DFT results

rhombohedral ordered SnSi1.5Ge0.5C2 [R3m], pressure: 3 GPa by revTPSS → density of states within about 0.2 eV of the Fermi level 0.190 states/eV per atom
cubic Y3Au3Sb4 [I-43d], (001) in-plane biaxial strain of -1.2% by PET-MAD-S 1.6 (machine-learned potential) → energy relative to the unstrained cell 3.210 meV/atom, mean in-plane stress, positive in tension -1.763 GPa
InGaAsSb [Pmm2] by PBEsol → volume 28 Å³ per atom
AlIn3O6 [R-3], R3 order with 12% unlike pairs by r2SCAN → density 6.627 g/cm³, mean distance to the nearest neighbour 2.031 Å, lattice constant a 5.304 Å, lattice constant c 28.84 Å
tetragonal FeCoMnNi [P4mm] by PBE → density 7.968 g/cm³, mean distance to the nearest neighbour 2.475 Å, lattice constant a 2.886 Å, lattice constant c 5.714 Å, mean distance from the Mn site to its 14 nearest neighbours 2.669 Å
CuZnO2 [P-4m2] by HSE03 → theoretical band gap 0.0 eV
monoclinic Sc5In2N7 [C2/m], (001) in-plane biaxial strain of -1.5% by PBEsol → volume 11 Å³ per atom
orthorhombic InBN2 [Amm2] by PET-OMAD-S (machine-learned potential) (remark: doubtful: it includes the strain energy of another functional's geometry) → formation energy 0.0 eV per atom
half-Heusler HfNiSi by r2SCAN → mean electron effective mass 0.66 electron masses
fcc Hf by LAK → elastic constant C44 95.67 GPa, Drude plasma energy (mean over directions) 5.472 eV, resistivity times mean free path, ρλ (mean over directions) 8.347 10⁻¹⁶ Ω m², Poisson's ratio (Hill average) 0.273, longitudinal speed of sound in a polycrystal 3.830 km/s, transverse speed of sound in a polycrystal 2.139 km/s [experiment: Hf (P63/mmc): longitudinal speed of sound = 3840 m/s (polycrystal); Hf (hcp, P63/mmc): Poisson's ratio = 0.289, transverse speed of sound = 2000 m/s]
Sb2RuFeO6 [Pmm2] by LDA+U (remark: doubtful) → net magnetic moment 0.3 μB per atom
TiNi [Pmma], at 9 GPa by LDA → volume 12 Å³ per atom [experiment: TiNi (P21/m) at ambient pressure: volume = 13.64 Å³/atom (diffraction)]
monoclinic ordered NiGe0.375Si0.625 [Cm], -1.6% [010] uniaxial strain by PBEsol → longest distance from Si to its first shell of neighbours 2.729 Å, mean transverse strain 0.684 %
monoclinic ThCN [C2/m], (100) in-plane biaxial strain of +1% by r2SCAN → static dielectric constant 20
4H-SiC [P63mc], (0001) in-plane biaxial strain of -1.2% by LDA → volume 10 Å³ per atom [experiment: unstrained SiC (51-layer polytype, R3m): volume = 10.34 Å³/atom (diffraction)]
L10 FePt [P4/mmm], +1.6% biaxial strain in the (001) plane by SevenNet-0 (machine-learned potential) → energy relative to the unstrained cell 4.718 meV/atom, mean in-plane stress, positive in tension 3.178 GPa
LiH [Fm-3m], -1.2% biaxial strain in the (111) plane by PBE+D2 → volume 7 Å³ per atom [experiment: unstrained LiH (Fm-3m): volume = 8.45 Å³/atom (diffraction)]
tetragonal La2ScAlO6 [P4/mmm], pressure: 10 GPa by PBE → volume 12 Å³ per atom
orthorhombic ordered AlP0.2As0.4Sb0.4 [Imm2] by PBEsol → mean electron effective mass 0.34 electron masses
Li2NbPO6 [R3] by r2SCAN → mean electron effective mass 1.68 electron masses
Au by PET-OMat-S (machine-learned potential) → bulk modulus 131 GPa [experiment: bulk modulus = 169 GPa (polycrystal, hard-drawn)]
trigonal ordered Ga0.625Sc0.375N [P3m1] by PBE → elastic Debye temperature 526.4 K
monoclinic SnMoSe4 [P2/m], with the lattice vectors of SnMoS4 by PBE → density of states within about 0.2 eV of the Fermi level 0.553 states/eV per atom
rhombohedral CdCuS2 [R3m] by MACE-MPA-0 (machine-learned potential) → elastic constant C44 13.10 GPa, Poisson's ratio (Hill average) 0.368, longitudinal speed of sound in a polycrystal 4.250 km/s, transverse speed of sound in a polycrystal 1.944 km/s, elastic Debye temperature 233.3 K